{"compound": "InTe", "space_group": "R3m", "system": "sheet, 2 layers", "method": "vdW-DF-cx", "remark": "doubtful", "IP [eV]": 5.15}
{"compound": "trigonal InAlPAs(112̄0) surface", "space_group": "P3m1, no. 156", "system": "4.1-Å-thick slab", "method": "PET-OMat-S (machine-learned potential)", "γ_surf [J m⁻²]": 0.43}
{"compound": "monoclinic Sn₂SiGeO₈", "space_group": "Pm, no. 6", "method": "r²SCAN", "harmonic average of the effective mass of holes over crystal directions [m_e]": 1.606}
{"compound": "rhombohedral ordered Ga₀.₅Al₀.₅Sb(112̄0) surface", "space_group": "R3m, no. 160", "system": "8.8-Å-thick slab", "method": "PBE+D3(BJ)", "IP [eV]": 4.61}
{"compound": "monoclinic ordered InSe₀.₇₅S₀.₂₅", "space_group": "C2/m, no. 12", "system": "nanosheet, 1-layer", "method": "PBE+D3(BJ)", "formation enthalpy [eV atom⁻¹]": -0.45}
{"compound": "cubic ordered Al₀.₇₅Ga₀.₂₅N", "space_group": "Pm3̄m, no. 221", "system": "neutral vacancy on the Al sublattice, calculated in a cell of 32 atoms", "experimental value": "Al0.75Ga0.25N (alloy, wurtzite, P63mc): band gap 5.25 eV (film, 300 K, deep-UV photoluminescence)", "method": "LDA", "remark": "doubtful: the moment doesn't fit the electron count, so bands are partly filled on this k-mesh", "theoretical largest E_g near the Fermi energy [eV]": 1.468, "theoretical energy gap between occupied and unoccupied states [eV]": 0.000}
{"compound": "trigonal MgCdZn₂O₄", "space_group": "P3m1, no. 156", "method": "PBE", "formation enthalpy [eV atom⁻¹]": -1.60}
{"compound": "CdHgZnS3", "space_group": "Imm2", "system": "(010) surface, 5.9 Å film", "method": "PBE+D3(BJ)", "remark": "doubtful: it includes the strain energy of another functional's geometry", "γ_surf [J m⁻²]": 0.65}